GeSi7 (Cm); r²SCAN; V/N: 20.4 Å^3/atom
Mo4GaSe8 (F-43m), -0.8% biaxial strain in the (001) plane; GGA-PBEsol; V/N: 19.8 Å^3/atom [experiment: unstrained Mo4GaSe8 (F-43m): volume 20.42 Å³/atom (300 K, diffraction)]
GeTiO4 (F-43m), -3% isotropic strain within the (001) plane; r²SCAN; V/N: 22.6 Å^3/atom
SbTaCl8 (P2); PBE+D3(BJ); V/N: 28.9 Å^3/atom
Ag5NiSn2 (Pm), +0.5% isotropic strain within the (100) plane; GGA-PBE; V/N: 18.7 Å^3/atom
CoNi3 (R-3m), uniaxial strain ε = -1.5% along [0001]; PET-OMat-S (machine-learned potential); V/N: 10.7 Å^3/atom
LaNiHgSi (Cmmm); SevenNet-0 (machine-learned potential); V/N: 21.0 Å^3/atom
AuYH4 (Cmmm), P = 4.5 GPa; PBE+D3(BJ); V/N: 9.9 Å^3/atom
Ga2PAs (P3m1), +0.8% biaxial strain in the (0001) plane; MACE-MPA-0+D3(BJ) (machine-learned potential); V/N: 21.9 Å^3/atom
CaCu5-type LaCo5, -2% isotropic strain within the (0001) plane; GGA-PBEsol; V/N: 13.5 Å^3/atom [experiment: unstrained LaCo5 (P6/mmm): volume 14.96 Å³/atom (diffraction)]
Ta3Sn (P6_3/mmc); SevenNet-0 (machine-learned potential); V/N: 19.2 Å^3/atom [experiment: Ta3Sn (Pm-3n): volume 18.36 Å³/atom (diffraction)]
Pb3HfNb2O9 (Cmmm); SevenNet-0 (machine-learned potential); V/N: 14.1 Å^3/atom
W2MoO9 (Cmmm); GGA-PBEsol; V/N: 14.9 Å^3/atom
MgGeSn4O6 (P4mm), P = 4.5 GPa; rev-vdW-DF2; V/N: 15.1 Å^3/atom
Co4AlSi (P-6m2); GGA-PBE; V/N: 11.2 Å^3/atom
8H-SiC (P6_3mc), uniaxial strain ε = +0.75% along [11-20]; MACE-MPA-0+D3(BJ) (machine-learned potential); V/N: 10.4 Å^3/atom [experiment: unstrained SiC (8-layer polytype, P63mc): volume 10.34 Å³/atom (diffraction)]
hcp La (P63/mmc); TPSS; V/N: 36.3 Å^3/atom [experiment: La (Fm-3m): volume 37.30 Å³/atom (diffraction)]
ReMoO6 (P6/mmm); GGA-PBE; V/N: 15.0 Å^3/atom
GaP; GGA-PBEsol; V/N: 20.1 Å^3/atom [experiment: volume 20.24 Å³/atom (diffraction)]
ZrGeSi2O8 (Imm2); GGA-PBE; V/N: 9.9 Å^3/atom
WGeSi (Cm), uniaxial strain ε = -1.2% along [100]; SevenNet-l3i5 (machine-learned potential); V/N: 14.4 Å^3/atom
NiFe (Pmmn), -1% isotropic strain within the (001) plane; GGA-PBEsol; V/N: 10.7 Å^3/atom [experiment: unstrained NiFe (P4/mmm): volume 11.49 Å³/atom (diffraction)]
WMoS3Se (P3m1); rev-vdW-DF2; V/N: 18.6 Å^3/atom
InLiO (Pma2); rev-vdW-DF2; V/N: 15.8 Å^3/atom